First-principles data

1. F3 Li3 Mo1 O3 (R3, no. 146), P = 1.5 GPa: DFT (r2SCAN) unit-cell edge length a 5.005 Å, c-axis lattice parameter 13.77 Å, ρ 3.699 g/cm3, mean nearest-neighbor separation 1.873 Å, d_min(Mo–first shell) 1.743 Å, distance from Mo to its farthest first-shell neighbor 1.743 Å
2. Sn2 Ta1 V1 (I4mm, no. 107), P = 2 GPa: DFT (r2SCAN) unit-cell edge length a 3.303 Å, c-axis lattice parameter 14.96 Å, ρ 9.549 g/cm3, mean nearest-neighbor separation 2.756 Å, d_min(Sn–first shell) 2.833 Å, distance from Sn to its farthest first-shell neighbor 3.303 Å
3. Ga4As2PSb (I-4): hybrid DFT (HSE06) unit-cell edge length a 5.742 Å, c-axis lattice parameter 11.47 Å, ρ 5.106 g/cm3, mean nearest-neighbor separation 2.445 Å
4. Ge2N2O (Cc): DFT (r2SCAN) unit-cell edge length a 9.838 Å, b lattice parameter 5.405 Å, c-axis lattice parameter 5.899 Å, ρ 4.743 g/cm3, mean nearest-neighbor separation 1.794 Å, angle between the a and c axes of the conventional cell 122.3 degrees
5. alpha-zinc pyrovanadate, +3% biaxial strain parallel to (001): DFT (r2SCAN) unit-cell edge length a 7.691 Å, b lattice parameter 8.512 Å, c-axis lattice parameter 9.939 Å, ρ 3.823 g/cm3, mean nearest-neighbor separation 1.746 Å, d_min(O–first shell) 1.662 Å [lab value: Zn2V2O7 (alpha, monoclinic, C2/c): a = 7.428, b = 8.329, c = 10.089 Å (300 K, powder XRD, on the paper's own axes)]
6. Be4 C1 N8 Si3 (C2, no. 5), ε_[001] = -2.4%, uniaxial: DFT (r2SCAN) unit-cell edge length a 8.687 Å, b lattice parameter 6.764 Å, c-axis lattice parameter 5.468 Å, ρ 3.189 g/cm3, mean nearest-neighbor separation 1.622 Å, d_min(Be–first shell) 1.616 Å
7. As3 Cs2 Mg4 Na2 P1 (I4mm, no. 107), P = 4 GPa: DFT (r2SCAN) unit-cell edge length a 6.124 Å, c-axis lattice parameter 16.06 Å, ρ 3.665 g/cm3, mean nearest-neighbor separation 2.836 Å, d_min(Na–first shell) 3.172 Å, distance from Na to its farthest first-shell neighbor 3.223 Å
8. Br1 Ca1 O1 (C2/m, no. 12): r2SCAN+D3(BJ) unit-cell edge length a 6.294 Å, b lattice parameter 4.433 Å, c-axis lattice parameter 9.264 Å, ρ 3.513 g/cm3, mean nearest-neighbor separation 2.240 Å, average distance between Br and its 3 nearest neighbours 2.861 Å
9. AgAuSn (R-3m): DFT (r2SCAN) unit-cell edge length a 4.570 Å, c-axis lattice parameter 21.69 Å, ρ 10.76 g/cm3, mean nearest-neighbor separation 2.781 Å
10. C2 Li1 S2 (C2/m, no. 12): DFT (r2SCAN) unit-cell edge length a 7.337 Å, b lattice parameter 10.85 Å, c-axis lattice parameter 4.744 Å, ρ 1.696 g/cm3, mean nearest-neighbor separation 1.745 Å, angle between the a and c axes of the conventional cell 99.56 degrees
11. As1 Ba1 O8 P1 Zr1 (Cm, no. 8), -0.8% biaxial strain parallel to (001): DFT (r2SCAN) unit-cell edge length a 8.511 Å, b lattice parameter 5.421 Å, c-axis lattice parameter 7.999 Å, ρ 4.170 g/cm3, mean nearest-neighbor separation 1.737 Å, d_min(Zr–first shell) 2.032 Å
12. CuInSSe (I212121), -1.5% uniaxial strain along [001]: DFT (r2SCAN) unit-cell edge length a 5.687 Å, b lattice parameter 5.695 Å, c-axis lattice parameter 11.24 Å, ρ 5.279 g/cm3, mean nearest-neighbor separation 2.384 Å, d_min(In–first shell) 2.515 Å
13. KNa2ZnH5 (Immm), -1.5% biaxial strain in the (001) plane: DFT (r2SCAN) unit-cell edge length a 3.596 Å, b lattice parameter 5.693 Å, c-axis lattice parameter 11.06 Å, ρ 2.281 g/cm3, mean nearest-neighbor separation 2.066 Å, d_min(K–first shell) 2.749 Å
14. Al1 B1 P2 (Pmn21, no. 31), ε_[001] = +2.4%, uniaxial: DFT (r2SCAN) unit-cell edge length a 3.467 Å, b lattice parameter 6.285 Å, c-axis lattice parameter 5.871 Å, ρ 2.589 g/cm3, mean nearest-neighbor separation 2.084 Å, d_min(P–first shell) 1.976 Å
15. H2 S3 Se1 Y2 (Pm, no. 6), ε_[010] = -1.5%, uniaxial: r2SCAN+D3(BJ) unit-cell edge length a 5.514 Å, b lattice parameter 3.992 Å, c-axis lattice parameter 7.902 Å, ρ 3.389 g/cm3, mean nearest-neighbor separation 2.049 Å, d_min(Se–first shell) 2.756 Å
16. Nb2 Si4 Ti1 W1 (Pmm2, no. 25): DFT (r2SCAN) unit-cell edge length a 3.260 Å, b lattice parameter 7.806 Å, c-axis lattice parameter 4.828 Å, ρ 7.163 g/cm3, mean nearest-neighbor separation 2.607 Å
17. Al1 Ir2 La1 Y1 (C2, no. 5): DFT (PBEsol) (remark: doubtful: a label or description may not fit the structure that was computed) unit-cell edge length a 7.107 Å
18. Ba1 Li2 O4 Ti1 (I-42m, no. 121): hybrid DFT (HSE06) unit-cell edge length a 5.428 Å, c-axis lattice parameter 7.198 Å, ρ 4.120 g/cm3, mean nearest-neighbor separation 1.988 Å
19. Ir1 La1 Pd1 Y1 (F-43m, no. 216): DFT (r2SCAN) unit-cell edge length a 7.079 Å, ρ 9.855 g/cm3, mean nearest-neighbor separation 3.065 Å
20. Al2 Ca2 Se5 (P-3m1, no. 164): HSE06+D3 unit-cell edge length a 4.006 Å, c-axis lattice parameter 16.84 Å, ρ 3.754 g/cm3, mean nearest-neighbor separation 2.526 Å
21. Al1 H1 Se1 (P1, no. 1): r2SCAN+D3(BJ) unit-cell edge length a 3.739 Å, b lattice parameter 3.740 Å, ρ 2.768 g/cm3, mean nearest-neighbor separation 1.877 Å, average distance between Se and its 3 nearest neighbours 2.443 Å
22. Ge1 Ni2 Ru2 Si3 Sr2 (C2, no. 5), -1.5% biaxial strain parallel to (001): DFT (r2SCAN) unit-cell edge length a 5.622 Å, b lattice parameter 10.72 Å, c-axis lattice parameter 5.746 Å, ρ 6.248 g/cm3, mean nearest-neighbor separation 2.497 Å, d_min(Ru–first shell) 2.322 Å
23. Ge1 O6 Si1 Sn1 (P312, no. 149), -4.5% biaxial strain parallel to (0001): DFT (r2SCAN) unit-cell edge length a 4.548 Å, c-axis lattice parameter 4.562 Å, ρ 6.410 g/cm3, mean nearest-neighbor separation 1.792 Å, d_min(Sn–first shell) 2.049 Å, distance from Sn to its farthest first-shell neighbor 2.049 Å
24. Cd1 Se1 Te1 Zn1 (I212121, no. 24), P = 6 GPa: hybrid DFT (HSE06) unit-cell edge length a 5.971 Å, b lattice parameter 5.985 Å, c-axis lattice parameter 11.71 Å, ρ 6.101 g/cm3, mean nearest-neighbor separation 2.499 Å, d_min(Cd–first shell) 2.608 Å